Formula	Symmetry	Case	Method	Mean atomic volume [Å³ per atom]	experiment
NiPtMn6N2	#123	-	PET-OMat-S (machine-learned potential)	12	-
GaAl3S4	I-42m	at 7.5 GPa	MACE-MPA-0 (machine-learned potential)	18	-
PtPdNi2Si4	Pm	+1.5% uniaxial strain along [010]	PBE	14	-
Al2GaInP4	#6	-	PET-OMat-S (machine-learned potential)	22	-
AlIn	R-3m	-	r²SCAN	21	-
cubic aluminum nitride	#216	-	r²SCAN	10	AlN (P63mc): volume = 10.43 Å³/atom (diffraction)
Re2SSe2Te	#156	-	rev-vdW-DF2	21	-
AgCo	#187	ISPIN = 1	revPBE	14	-
AlGa2InO6	#146	-	PBEsol	10	-
LuAu3Al7	R-3c	+1% uniaxial strain along [11-20]	r²SCAN	18	unstrained LuAu3Al7 (R-3c): volume = 17.52 Å³/atom (diffraction)
Al3In2NP4	#8	biaxially strained by +2% in the (010) plane	MACE-MPA-0 (machine-learned potential)	21	-
Mo3WS4Te4	#156	-2.25% strain applied along the [11-20] axis	rev-vdW-DF2	21	-
mu-Co6Nb7	-	biaxially strained by +1% in the (0001) plane	PET-MAD-S 1.6 (machine-learned potential)	14	-
In2AlP2As	P3m1	-	PBE	25	-
silicon disulfide	#14	-	PBE+D3(BJ)	22	SiS2 (I-42d): volume = 21.34 Å³/atom (diffraction)
Mn2Pb3O8	C2	-	PBE+U	16	-
Sn2SSe	R-3m	-	PET-OMAD-S (machine-learned potential)	25	-
iron diboride	#62	-	PET-OMat-S+D3(BJ) (machine-learned potential)	7	FeB2 (P6/mmm): volume = 8.12 Å³/atom (diffraction)
TiB	Pnma	+3% biaxial strain in the (100) plane	PBE	11	unstrained TiB (Pnma): volume = 10.67 Å³/atom (diffraction)
SnGeC	#44	-	PET-OMat-S (machine-learned potential)	18	-
Ti2C	Fd-3m	-3% biaxial strain in the (001) plane	PBE	13	-
Cd5S3Se2	Cm	+3% biaxial strain in the (001) plane	PBE	28	-
TiZrBa2O6	#123	+2.4% strain applied along the [100] axis	PET-OMAD-S (machine-learned potential)	14	-
NiPdGe2	#31	-1.2% strain applied along the [010] axis	PET-OMat-S (machine-learned potential)	15	-
Sn2GeTe3	P-3m1	-1% uniaxial strain along [0001]	r²SCAN	30	-
ZnSiO3	C2/m	-1.6% biaxial strain in the (010) plane	CHGNet 0.3.0 (machine-learned potential)	10	unstrained ZnSiO3 (C2/c): volume = 11.05 Å³/atom (diffraction)
Al9MnNd	#194	-	PBE	18	-
Mo2SeTe3	#44	biaxially strained by -1% in the (010) plane	LDA	23	-
Cu2Pt	#139	-	PBE	13	-
TiS2	P-3m1	+2.4% uniaxial strain along [1-100]	LDA	18	unstrained TiS2 (P-3m1): volume = 19.14 Å³/atom (diffraction)
chalcopyrite AgGaSe2	I-42d	-	PW91	26	volume = 24.26 Å³/atom (diffraction)
α-tin monoxide	-	-	LDA	17	volume = 17.48 Å³/atom (diffraction)